KSnSb (P63mc): calculated and measured properties

Volume
- calculated, r2SCAN: 36.81 Å³/atom
- calculated, HSE06: 36.86 Å³/atom
- calculated, PET-MAD-S 1.6 (machine-learned potential): 36.54 Å³/atom
- calculated, WC: 35.64 Å³/atom
- calculated, r2SCAN+rVV10: 35.94 Å³/atom
- calculated, TPSS: 37.47 Å³/atom
- calculated, HSEsol: 35.59 Å³/atom
- calculated, HSE06+D3: 34.15 Å³/atom
- calculated, LDA: 33.92 Å³/atom
- calculated, PET-OMAD-S+D3(BJ) (machine-learned potential): 33.4 Å³/atom
- calculated, rev-vdW-DF2: 36.5 Å³/atom
- calculated, PBEsol: 35.84 Å³/atom
- calculated, PBE: 37.86 Å³/atom
- calculated, PET-OMAD-S (machine-learned potential): 35.57 Å³/atom
- experiment: 35.89 Å³/atom (diffraction)

Lattice constant a
- calculated, PBEsol: 4.369 Å
- calculated, r2SCAN: 4.416 Å
- experiment: 4.359 Å (experimental value quoted from Lii and Haushalter)
- experiment: 4.352 Å (298 K, powder XRD)

Lattice constant c
- calculated, r2SCAN: 13.1 Å
- calculated, PBEsol: 13.01 Å
- experiment: 13.14 Å (298 K, powder XRD)
- experiment: 13.15 Å (experimental value quoted from Lii and Haushalter)
- experiment: 13.141 Å (diffraction)

Band gap
- calculated, PBEsol: 0.28 eV
- calculated, TPSS: 0.36 eV
- calculated, HSE06: 0.72 eV
- calculated, LDA: 0.22 eV
- calculated, r2SCAN: 0.55 eV
- calculated, G0W0 with spin-orbit coupling: 0.85 eV
- calculated, rev-vdW-DF2: 0.26 eV
- calculated, MS2: 0.65 eV
- calculated, PBE: 0.23 eV
- calculated, PBEsol+SOC: 0.17 eV
- calculated, rSCAN: 0.50 eV
- calculated, r2SCAN+rVV10: 0.58 eV
- calculated, HSE06@PBE: 0.52 eV
- calculated, GW (G₀W₀@PBE): 0.41 eV
- experiment: 0.54 eV (optical gap, from a Tauc plot for an indirect gap, at an unstated temperature, by diffuse reflectance)